[DFT (PBEsol)] In5P4Sb in Cm: average volume per atom = 27.0 Å³/atom
[DFT (PBEsol)] LiNbO3-type magnesium metasilicate: average volume per atom = 8.4 Å³/atom; vs experiment: MgSiO3 (Pbca): volume 10.39 Å³/atom (diffraction)